| compound | space group | system | theory | remark | result | experiment |
|---|---|---|---|---|---|---|
| CrSbTi | Pnma | - | r²SCAN | doubtful | average volume per atom 18.3 Å3/atom | - |
| CdO8SrW2 | I-4 | - | GAM | - | enthalpy of formation -1.96 eV atom⁻¹ | - |
| Fe3Co4Si2 | P-3m1 | - | LDA | doubtful: it includes the strain energy of another functional's geometry | enthalpy of formation -0.34 eV atom⁻¹ | - |
| ferrocene (C10H10Fe) | P2_1/c | at 4 GPa | r2SCAN+D3(BJ) | without LO-TO splitting | maximum zone-center phonon frequency (no LO-TO splitting) 3305 1/cm | C10H10Fe (P21/c) at ambient pressure: highest zone-centre phonon = 3105 cm⁻¹ (powder, 295 K, FTIR in KBr pellet) |
| Cu2MgSSe3Si | Cm | - | LDA | doubtful: it includes the strain energy of another functional's geometry | enthalpy of formation -0.57 eV atom⁻¹ | - |
| CaFe2O4Sr | I4/mmm | - | r2SCAN+SOC | - | DOS within ~0.2 eV of E_F 0.299 states/eV per atom; maximum local spin moment 3.415 μB; magnitude of the largest atomic orbital magnetic moment 0.018 μB | - |
| In3GaAl3P7 | R3m | +2% biaxial strain in the (0001) plane | AM05 | - | calculated min. direct gap 1.033 eV | - |
| RuAgCo | P3m1 | - | r²SCAN | - | net spin moment 0.59 μB/atom | - |